First-principles data

- orthorhombic Sr$_{4}$ScMn$_{2}$O$_{9}$ (Fmm2): PBE+U formation energy from the elements -2.86 eV/atom
- hexagonal TbYAl$_{4}$ (P6/mmm), (11-20) in-plane biaxial strain of +1.2%: PBEsol cell volume per atom 20.8 Å3/atom
- trigonal InFe$_{2}$GaO$_{6}$ (P-3m1), spin polarization neglected: PBE+U (remark: doubtful: it includes the strain energy of another functional's geometry) energy relative to the ferromagnetically initialized state 2588 meV per Fe atom
- trigonal Te (P3$_{1}$21), (0001) in-plane biaxial strain of +2.4%: PET-OMAD-S+D3(BJ) (machine-learned potential) (remark: doubtful: it relaxed to a cell whose proportions differ from the given one's by over 8%) cell volume per atom 29.8 Å3/atom; vs experimental value: unstrained Te (P3221): volume 33.77 Å³/atom (diffraction)
- orthorhombic TiIrO$_{4}$ (Pmmm), +1% strain applied along the [010] axis: MACE-MPA-0 (machine-learned potential) energy difference ΔE with respect to the unstrained lattice 1.079 meV/atom, uniaxial tensile stress (negative in compression) 3.101 GPa
- CaYCr2O6 (Pmn21): PBE+U formation energy from the elements -2.91 eV/atom
- trigonal Al$_{8}$Te$_{3}$Se$_{3}$S$_{2}$ (P3m1): MACE-MPA-0 (machine-learned potential) (remark: doubtful: it includes the strain energy of another functional's geometry) formation energy from the elements -0.57 eV/atom
- rhombohedral InGaAl₂O₆ (R3), +1.6% biaxial strain parallel to (0001): PET-OMat-S (machine-learned potential) cell volume per atom 10.3 Å3/atom
- tetragonal RbSr$_{3}$AsSe$_{2}$ (P4/mmm): r²SCAN formation energy from the elements -1.52 eV/atom
- V2ZrSi2 (I4/mmm): PBEsol lowest optical phonon frequency at Γ (imaginary shown as negative) 172.8 1/cm
- rhombohedral Ti$_{2}$Mo$_{2}$C$_{3}$ (R3m), (0001) in-plane biaxial strain of -1%: PBEsol lattice parameter along the a axis 2.987 Å, lattice parameter c 29.87 Å, crystal density 6.987 g/cc, mean nearest-neighbour distance 2.103 Å, distance from molybdenum to the closest atom in its first coordination shell 2.126 Å, longest center-to-vertex distance in the Mo coordination polyhedron 2.199 Å
- tetragonal BaCaSn$_{2}$O$_{6}$ (P4/mmm): rigid-ion Morse (force field) (remark: without LO-TO splitting) highest phonon wavenumber at q = 0 (without LO–TO splitting) 790 1/cm
- cubic Mg$_{3}$CdO$_{4}$ (Pm-3m), at 6 GPa: HSE06@PBE computed bandgap 2.81 eV
- orthorhombic WMoO$_{6}$ (Pmma), Pmma ordering, 33% unlike pairs: vdW-DF2 formation energy from the elements -2.39 eV/atom
- trigonal GaAl$_{2}$P$_{3}$ (P3m1): r²SCAN harmonic mean of the directional hole effective masses 0.306 m_0
- CuAu-type InGaAs$_{2}$: PBE (remark: doubtful) polycrystalline shear modulus in the Voigt-Reuss-Hill approximation 29.01 GPa, Young's modulus E in the Hill approximation 74.06 GPa, Poisson's ratio ν$_{H}$ in the Hill approximation 0.276, Vickers hardness (empirical model) 4.381 GPa, polycrystalline P-wave velocity 4.243 km/s, polycrystalline shear wave velocity 2.359 km/s
- hexagonal Ga$_{2}$SeS (P6$_{3}$mc), uniaxial ε_[1-100] = +2%, ε$_{⊥}$ = 0: mBJ average electron effective mass 0.54 m_0
- cubic LaNiIn$_{3}$ (Pm-3m): PBE net spin moment 0.00 μB per atom
- rhombohedral TiSn$_{3}$Te$_{8}$ (R-3m): WC (remark: doubtful: it includes the strain energy of another functional's geometry) formation energy from the elements -0.22 eV/atom
- monoclinic MoReC$_{2}$Te$_{2}$ (P2/m): r2SCAN+rVV10 (remark: doubtful: it includes the strain energy of another functional's geometry) formation energy from the elements 0.82 eV/atom
- rhombohedral CdZn$_{3}$S$_{2}$Se$_{2}$ (R3m): Stillinger-Weber (force field) lowest optical phonon frequency at Γ (imaginary shown as negative) 55.31 1/cm
- HfSnS2Se2, sheet: MS2 (remark: doubtful) E$_{vac}$ − E$_{VBM}$ 6.26 eV
- tetragonal SrPbTi$_{2}$S$_{6}$ (P4/mmm): PBEsol cell volume per atom 20.9 Å3/atom
- NaBiS2 (R-3m), -0.5% biaxial strain in the (0001) plane: PBE (remark: without LO-TO splitting) highest phonon wavenumber at q = 0 (without LO–TO splitting) 249 1/cm